PBEsol predicts that NaAgP4Bi2Se12 (P1) (remark: doubtful: it includes the strain energy of another functional's geometry) has an energy of formation of -0.23 eV per atom.
LDA gives a substitutional gold impurity at the copper site (site 2 of 4) in Pd2Cu3 (P4/mmm) (x_Au = 8.33%) a lattice constant a of 2.919 Å, a lattice constant c of 14.81 Å, a mean distance from the doped site to its 8 nearest neighbours of 2.668 Å and a change in volume per atom of 2.602 %.
r2SCAN predicts that a neutral silicon-on-tin antisite defect in ordered Si0.5Ge0.25Sn0.25 (P3m1) (36-atom simulation cell) has a density of states within about 0.4 eV of the Fermi level of 0.046 states/eV per atom.
PBE gives a freestanding sheet of ordered GeTe0.5Se0.5 an energy of mixing from GeSe and GeTe as such sheets of 8.688 meV/atom.
r2SCAN predicts that a thin (10-10)-oriented layer of Sr (≈11-Å-thick layer) (remark: doubtful: the average over energy may be far from the value at the Fermi level itself, and can even change the other way) has a density of states within about 0.2 eV of the Fermi level of 1.423 states/eV per atom.
PET-OMAD-S (machine-learned potential) predicts that neutral interstitial lithium in zinc-blende Sn0.5Ge0.5 (Ge-rich case, periodic cell with 32 atoms) has a defect formation energy of -0.62 eV.
PET-OMat-S (machine-learned potential) gives Cd6S3Te2Se (P31m) a bulk modulus of 44 GPa.
LDA predicts that CaFe2P2 (100) (I4/mmm) (3.8-Å-thick slab) has a density of states within about 0.2 eV of the Fermi level of 1.224 states/eV per atom, a spin polarisation near the Fermi level of -36.40 % and a largest spin moment on one atom of 1.300 μB.
optB88-vdW predicts that a freestanding sheet of ordered PdTe0.5Se1.5 (P21) (1 layer thick) (remark: doubtful: it includes the strain energy of another functional's geometry) has an energy of formation of -0.05 eV per atom.
PBE gives WMo6 (001) (C2/m) (10.4-Å-thick slab) a density of states within about 0.2 eV of the Fermi level of 0.937 states/eV per atom.
PBE gives the (101) surface of L10 NiPt (P4/mmm) (8.7 Å film) a density of states within about 0.2 eV of the Fermi level of 1.566 states/eV per atom, a spin polarisation near the Fermi level of -59.92 % and a largest spin moment on one atom of 0.853 μB.
PBE+D3(BJ) predicts that a freestanding sheet of WS2 (P63/mmc) (4-layer-thick film) has an ionization potential of 5.08 eV. When WS2 (R3m) is measured, the ionisation energy is 5.74 eV (film, 1 layer).
revPBE predicts that bcc Mo (110) (4.5-Å-thick slab) (remark: doubtful: it includes the strain energy of another functional's geometry) has a surface energy of 2.59 J/m². Experimentally, Mo (Im-3m) has a mean surface energy of 1.96 J/m² (solid-vapor, at the melting point).
GW (G0W0@PBE) predicts that rock-salt SrO (Fm-3m) has a theoretical band gap of 4.80 eV. Measurements on it find a band gap of 6.0 eV (NaCl type, approximate).
PBE gives K3P (0001) (P63/mmc) (10.1-Å-thick slab) an ionization potential of 2.10 eV.
LDA gives ferroelectric LiNbO3 (11-20) (R3c) (10.3-Å-thick slab) an electron affinity of 4.16 eV. Experimentally, LiNbO3 (R3c) has an electron affinity of 1.5 eV.
PBE gives a substitutional oxygen impurity at the carbon site (next to 6 Ta) in Ta2TiC3 (C2/m) (biaxially strained by -0.75% in the (11-20) plane ({110} in cubic notation), substituted fraction 1/12) a density of states within about 0.4 eV of the Fermi level of 0.315 states/eV per atom.
WC gives neutral interstitial helium in rhombohedral As (32-atom supercell, elemental reference states) (remark: doubtful: it includes the strain energy of another functional's geometry) a defect formation energy of 1.46 eV.
r2SCAN+D3(BJ)-ATM gives Mo substituting for Nb in AlB2-type NbB2 (P6/mmm) (1 in 8) a density of states within about 0.4 eV of the Fermi level of 0.311 states/eV per atom.
PBEsol gives CoPdNi (11-20) (P3m1) (6.5-Å-thick slab) a density of states within about 0.2 eV of the Fermi level of 1.181 states/eV per atom, a spin polarisation near the Fermi level of -66.74 % and a largest spin moment on one atom of 1.991 μB.
B3LYP gives monoclinic Cu2GeS3 (010) (11.3-Å-thick slab) a theoretical band gap of 1.61 eV. Measurements on bulk Cu2GeS3 (Cc) find a band gap of 1.59 eV (exciton photoluminescence).
PBEsol gives CoNiB (110) (Fmmm) (7.1-Å-thick slab) a surface energy of 2.94 J/m².
LDA gives In4CN3 (Pm-3m) a density of states within about 0.4 eV of the Fermi level of 0.324 states/eV per atom.
PBEsol gives InAg3O2 (R-3m) a volume of 18.8 Å³ per atom.